| formula | space group | system | functional | remark | result | experiment |
|---|---|---|---|---|---|---|
| In3PAsSb | Cm | (010) slab, 8.7 Å thick film | SCAN | - | ionization energy 5.05 eV | - |
| Li2TaNbO6 | R3 | Ti_Ta center, sublattice concentration 1/4 | GGA-PBEsol | - | unit-cell parameter a 5.128 Å; length of lattice vector c 13.78 Å; mean dopant–neighbour distance over the 6 closest atoms 1.973 Å; change in cell volume per atom -0.476 % | - |
| Pt3Te2Se4 | - | 2D sheet | HSE | - | ionization energy 5.72 eV | - |
| Al6As5P | Cm | - | optB88-vdW | doubtful: it includes the strain energy of another functional's geometry | energy relative to the composition-weighted average of AlP and AlAs in their F-43m forms 2.424 meV per atom | - |
| Ge2SiC | P3m1 | (11-20) surface, 3.6 Å film | PBE+D3(BJ) | - | electron affinity χ 4.37 eV | - |
| HfZrN2 | R-3m | (10-10) slab, 5.5 Å thick film | GGA-PBEsol | - | surface energy γ 2.90 J/m² | - |
| Mo2S3Se | P2_1/m | 2D sheet, thickness of 2 layers | r²SCAN+D3(BJ) | - | average electron effective mass 0.48 m₀ | - |
| Na2TaNbO6 | R-3 | (11-20) slab, 8.3 Å thick film | GGA-PBE | - | ionization energy 6.41 eV | - |
| La2AlRu3 | R-3m | - | GGA-PBE | - | cell volume per atom 19.3 Å³/atom | - |
| zinc metasilicate | C2/m | - | GGA-PBE | - | cell volume per atom 9.8 Å³/atom | ZnSiO3 (C2/c): volume = 11.05 Å³/atom (diffraction) |
| KO3Br | R3m | (11-20) surface, 15.1 Å film | r²SCAN | doubtful: it includes the strain energy of another functional's geometry | surface energy γ 0.19 J/m² | - |
| MgTaNbO6 | P-42_1m | (100) slab, 9.5 Å thick film | r²SCAN | - | surface energy γ 1.15 J/m² | - |
| TiMo | Cmmm | (010) slab, 13.9 Å thick film | GGA-PBEsol | - | vacuum work function 4.72 eV | - |
| TaNbP2 | Imm2 | neutral P vacancy (next to 4 Nb and 2 Ta), 36-atom cell, from the pure elements | PET-OMat-S (machine-learned potential) | - | energy of formation 4.09 eV | - |
| chalcopyrite silver selenogallate | - | - | PBE0@PBE | - | calculated minimum vertical band gap 1.961 eV | band gap = 1.8 eV (chalcopyrite, 298 K, direct) |
| boron subphosphide | R-3m | neutral P_B center (next to 5 B and 1 P), 28-atom simulation cell, P-rich chemical potentials | PBE+D3(BJ) | doubtful: it includes the strain energy of another functional's geometry | energy of formation 4.58 eV | - |
| InGaSb2 | Pmn2_1 | (100) slab, 6.6 Å thick film | LDA | - | average distance from each atom to its closest neighbor 2.662 Å; slab thickness d between the centres of the outermost atoms 5.057 Å; shortest interatomic distance 2.594 Å | - |
| RuNiGe2 | P4/mmm | (110) slab, 4.3 Å thick film | GGA-PBE | - | surface energy γ 0.93 J/m² | - |
| α-germanium(II) selenide | - | 2D sheet, thickness of 2 layers | LDA | - | ionization energy 4.44 eV | GeSe (orthorhombic (GeS-type, Pnma)): ionisation energy = 5.47 eV (photoemission) |
| rock-salt indium mononitride | - | - | GGA-PBEsol | - | unit-cell parameter a 4.650 Å; density 8.509 g/cc; average distance from each atom to its closest neighbor 2.325 Å; shortest interatomic distance 2.325 Å | InN (wurtzite, P63mc): density = 6.916 g/cm³ (X-ray density) |
| YAl3In2N6 | P3m1 | O_N center (site 1 of 6), sublattice concentration 1/24 | GGA-PBE | doubtful: it includes the strain energy of another functional's geometry | energy of substitution -2.27 eV | - |
| Ga5As4Sb | R3m | - | MACE-MPA-0 (machine-learned potential) | - | single-crystal elastic constant C44 25.23 GPa; Poisson's ratio (Hill) 0.283; empirical-model Hv 4.282 GPa; longitudinal sound velocity v_l (polycrystalline) 4.269 km/s; transverse sound velocity v_t of the polycrystalline aggregate 2.347 km/s; θ_D from elastic constants 266.9 K | - |
| InGaSSe | P3m1 | sheet, 3 layers | HSE06@PBE | - | calculated energy band gap 1.62 eV | - |
| TiWAl4 | Amm2 | (010) surface, 5.7 Å film | GGA-PBEsol | - | vacuum work function 4.35 eV | - |
| pyrophanite (MnTiO3) | R-3 | neutral Ti-on-Mn antisite, 40-atom cell, from the pure elements | GGA-PBEsol | doubtful | energy of formation -2.40 eV | - |
| L10 CuNi | - | (110) slab, 5.2 Å thick film | GGA-PBEsol | - | average distance from each atom to its closest neighbor 2.437 Å; slab thickness d between the centres of the outermost atoms 3.490 Å; shortest interatomic distance 2.417 Å | - |
| Hf2GaSb3 | P-4m2 | Ge_Ga center, sublattice concentration 1/4 | r²SCAN | - | energy of substitution 0.07 eV | - |
| Si6GeC3Sn2 | Cm | - | RPBE | doubtful: it includes the strain energy of another functional's geometry | formation enthalpy 0.38 eV atom⁻¹ | - |
| Sb4SSe2Te3 | Cm | 2D sheet, thickness of 2 layers | HSE06@PBE | - | calculated energy band gap 0.58 eV | - |
| SrSnP | P4/nmm | (100) surface, 10.8 Å film | SevenNet-l3i5 (machine-learned potential) | - | surface energy γ 0.58 J/m² | - |
| Y2PtZn | P4/mmm | Ga_Zn center, 25% Ga doping | GGA-PBEsol | - | DOS near E_F (about ±0.4 eV) 0.593 states/eV per atom | - |
| Fe2PtPd | I4/mmm | neutral V_Pt center, 32-atom host supercell | GGA-PBEsol | - | DOS near E_F (about ±0.4 eV) 0.776 states/eV per atom; spin polarisation near the Fermi level -53.17 %; net μ_spin per cell 52.56 Bohr magnetons; maximum spin magnetic moment on a single atom 2.984 Bohr magnetons | - |